First-principles data

Task: estimate the HSE06@PBE result for CdS in P63mc.
Answer: calculated electronic band gap 2.08 eV
In experiments on CdS (phase not stated), the band gap is 2.42 eV (direct, bulk).

Q: What does PBEsol give for Cd2MgTe3 in P3m1, trigonal (-1.2% uniaxial strain parallel to [11-20])?
A: The calculated electronic band gap is 0.96 eV.

Q: What does HSE06@PBE give for Pb4Hg4S7Se in Cm?
A: The calculated electronic band gap is 1.69 eV.

Task: estimate the HSE06@PBE result for Zn3CdO4 in Cm, monoclinic (+2.25% (001) biaxial strain, out-of-plane dimension fixed).
Answer: calculated electronic band gap 1.80 eV
In the lab, Zn3CdO4 (alloy, P63mc) shows a band gap of 2.46 eV (film, near-band-edge luminescence).

Task: estimate the PBEsol result for GdSb in I4/mmm, tetragonal.
Answer: calculated electronic band gap 0.00 eV

Q: What does PBE give for ZrSi4C5 in R3m, rhombohedral?
A: The calculated electronic band gap is 0.76 eV.

Q: What does PBE give for body-centered cubic Nb (at 6 GPa)?
A: The calculated electronic band gap is 0.00 eV.
In experiments on Nb (Im-3m) at ambient pressure, the band gap is 0 eV (a metal, no gap).

Task: estimate the mBJ result for Ba2Na2H3F3 in P-4m2, tetragonal.
Answer: calculated electronic band gap 5.10 eV

Q: What does LDA give for Sn3SiSe8 in P-3m1, trigonal (-2.25% (0001) biaxial strain) (remark: doubtful: the gap is so narrow that the bands may be crossed or inverted)?
A: The calculated electronic band gap is 0.05 eV.

Q: What does PBEsol give for PbCdTe2 in P4/mmm (at 1.5 GPa)?
A: The calculated electronic band gap is 0.00 eV.

Q: What does r2SCANh give for ZrHfSr2O6 in Fm-3m, cubic (at 15 GPa)?
A: The calculated electronic band gap is 5.12 eV.

Q: What does r2SCAN+rVV10 give for W2Mo2S3Se5 in P3m1?
A: The calculated electronic band gap is 0.61 eV.

Task: estimate the HSE06 result for antiperovskite SnCa3O in Pm-3m, cubic (constrained to the Ca3PbO lattice).
Answer: calculated electronic band gap 0.46 eV

Q: What does r2SCAN give for Mg14AgSb in P-6m2 (+2% uniaxial strain along [0001])?
A: The calculated electronic band gap is 0.00 eV.

Task: estimate the HSEsol result for MgSiN2 in R3m, rhombohedral.
Answer: calculated electronic band gap 2.81 eV
Measurements on MgSiN2 (Pna21) find a band gap of 5.6 eV (X-ray emission and absorption).

Task: estimate the r2SCAN result for CuLi2Sb in F-43m, cubic.
Answer: calculated electronic band gap 0.75 eV

Task: estimate the PBE result for Ti3HfO8 in C2/m, monoclinic (+1.5% uniaxial strain parallel to [010]).
Answer: calculated electronic band gap 1.89 eV

Task: estimate the PBEsol0 result for α-HgI2.
Answer: calculated electronic band gap 2.57 eV
When HgI2 (P42/nmc) is measured, the band gap is 2.13 eV (tetragonal, 298 K).

Q: What does LDA give for layered perovskite Ta2SrLi2O7 in I4/mmm, tetragonal?
A: The calculated electronic band gap is 2.04 eV.
When it is measured, the band gap is 3.9 eV (powder, diffuse reflectance).

Q: What does RPBE give for Ni7CoSi3Ge in Pm, monoclinic (+1.2% uniaxial strain parallel to [001])?
A: The calculated electronic band gap is 0.00 eV.

Task: estimate the HSE06 result for HgCdSe2 in R3m, rhombohedral.
Answer: calculated electronic band gap 0.58 eV

Q: What does GW (G0W0@PBE) give for alpha-ZrNI in Pmmn?
A: The calculated electronic band gap is 2.63 eV.

Q: What does vdW-DF-cx give for Ni6Si2Ge in P-6, hexagonal?
A: The calculated electronic band gap is 0.00 eV.

Q: What does GW (G0W0@PBEsol) give for half-Heusler ScNiBi in F-43m?
A: The calculated electronic band gap is 0.47 eV.